| Formula | Symmetry | Case | Method | Remark | Result | experimental value |
|---|---|---|---|---|---|---|
| AsLuS₄ | I4₁/amd | - | PBEsol | - | computed VBM–CBM gap 0.00 eV | - |
| Ga3AlN4 | P3m1 | (11-20) surface, 8.0 Å film | HSE06@PBE | - | computed minimum direct band gap 3.015 eV | Ga3AlN4 (alloy, P63mc): band gap = 3.95 eV (film, 106 nm, 300 K, spectroscopic ellipsometry) |
| Pt3PdBi8 | R-3 | - | PBEsol | - | density of states N(E) averaged over approximately EF ± 0.4 eV 0.431 states/eV per atom | - |
| (110) zincblende aluminium arsenide surface | - | 18.1 Å film | r²SCAN+D3(BJ) | - | IP 5.61 eV | AlAs (F-43m): ionisation energy = 6 eV |
| (010) ferroelectric orthorhombic hafnium dioxide surface | - | 10.0 Å film | r²SCAN | - | average nearest-neighbour interatomic distance 2.046 Å; extent of the slab's atomic coordinates along the surface normal 9.195 Å; separation of the closest pair of atoms 1.956 Å | - |
| (100) β-NaFeO2-type magnesium silicon nitride surface | - | 5.3 Å film | PBE0@PBE | - | computed minimum direct band gap 4.264 eV | MgSiN2 (Pna21): smallest direct gap = 6.35 eV (film, optical transmittance) |
| InAl2N3 | Cmc21 | - | r²SCAN | - | elastic-constant Debye temperature TD 639.9 K | - |
| (001) high-pressure cubic palladium difluoride surface | - | 5.3 Å film | r²SCAN | doubtful: the cells may differ in a second way, such as a distortion that only some of them made, so their differences needn't come from the stated change | IP 6.79 eV | - |
| S₂Se₄Sn₃ | Cm | freestanding sheet, 2 layers | HSE06@PBE | doubtful | CBM depth below vacuum 4.97 eV | - |
| 4H-SnSe2 | P63mc | sheet, 2 layers | PET-MAD-S 1.6+D3(BJ) (machine-learned potential) | - | cleaving energy 0.32 J/m² | - |
| NiPt | R-3m | (10-10) surface, 4.7 Å film | PBE | - | net magnetic moment μ 0.59 μB/atom | - |
| (0001) Mo₃W surface | R-3m | 4.6 Å film | PET-OMat-S (machine-learned potential) | - | surface energy per unit area 3.12 J/m² | - |
| Al₅InP₆ | P3m1 | C_P (site 3 of 6), 4.17% C | PBE0 | doubtful | total magnetic moment per cell 0.000 μB; highest spin magnetic moment among all atomic sites 0.000 μB | - |
| (111) L12 LaPd₃ surface | - | 7.2 Å film | PBE | - | density of states N(E) averaged over approximately EF ± 0.2 eV 0.466 states/eV per atom | - |
| AsGe₃P₂ | - | freestanding sheet | PBE | - | average nearest-neighbour interatomic distance 2.392 Å; vertical distance between the top and bottom atoms 5.073 Å; a-axis length 3.713 Å; b-axis length 21.66 Å; mean nearest-neighbour (NN) distance of phosphorus for a coordination number of 3 2.384 Å; mean nearest-neighbour (NN) distance of arsenic for a coordination number of 3 2.472 Å | - |
| anti-ReO3 cuprous nitride | - | - | r²SCAN | - | computed widest DOS gap near the Fermi level EF 0.265 eV; computed electronic gap between occupied and empty levels 0.265 eV | band gap = 1.75 eV |
| Bi₃SbSe₂Te₄ | Cm | Sn_Bi (site 3 of 3), 1 in 9 | LDA | - | computed widest DOS gap near the Fermi level EF 0.234 eV; computed electronic gap between occupied and empty levels 0.000 eV | - |
| diarsenic trioxide | Fdd2 | freestanding sheet, 2 layers | HSE06@PBE | - | IP 6.72 eV | - |
| Rh2O3(II)-type indium sesquioxide | - | N_O (site 1 of 2), 1 in 24 | r²SCAN | - | total magnetic moment per cell 1 μB; highest spin magnetic moment among all atomic sites 0.671 μB | - |
| (11-20) GaHgO₄Sc surface | R3m | 8.3 Å film | PBE | - | CBM depth below vacuum 4.09 eV | - |
| cadmium(II) chloride | R-3m | - | rVV10 | - | ΔEf -1.28 eV per atom | formation enthalpy = -391.5 kJ/mol (C19, 298.15 K) |
| CaLa₅ | C2/m | - | BLYP | - | density of states N(E) averaged over approximately EF ± 0.2 eV 1.713 states/eV per atom | - |
| (110) Cs₂F₆Pd surface | Fm-3m | 12.6 Å film | r²SCAN | - | computed VBM–CBM gap 2.56 eV | - |
| MoTaZr | Cmmm | - | SevenNet-l3i5 (machine-learned potential) | - | cell volume per atom 18.8 Å^3/atom | - |